Ru3Si (P4/mmm) / LDA / calculated band gap: 0.00 eV
PNO2F6 (Cmmm), at 1 GPa / LDA / calculated band gap: 3.00 eV
GaAl2N3 (Immm), +1.5% biaxial strain in the (010) plane, other dimensions held / HSEsol / calculated band gap: 3.81 eV [observed: GaAl2N3 (alloy, P63mc): band gap 4.87 eV (film, optical transmittance and reflectance)]
BeAg2GeS4 (I-42m) / DD-r2SCANH+SOC / calculated band gap: 2.16 eV
BaZnTe2O7 (Ama2) / HSE06 / calculated band gap: 3.72 eV
HfPt3B (Pm-3m), on the lattice of HfRh3B / PBEsol / calculated band gap: 0.00 eV
CdZn4S3Te2 (R3m) / HISS / calculated band gap: 1.68 eV
Cs3CuF6 (P-1), at 2 GPa / HSE06 / calculated band gap: 3.99 eV
Hg2TeSe (Pmn21) / HSE06+D3(BJ) / calculated band gap: 0.68 eV
CuNiSb (P4/nmm), on the lattice of RhNiSb / r2SCAN+rVV10 / calculated band gap: 0.00 eV
cesium strontium fluoride (R3c), on the lattice of CsBaF3 / LDA / calculated band gap: 5.42 eV
BaZn2MgSi2O8 (P-3) / HSE06 / calculated band gap: 5.59 eV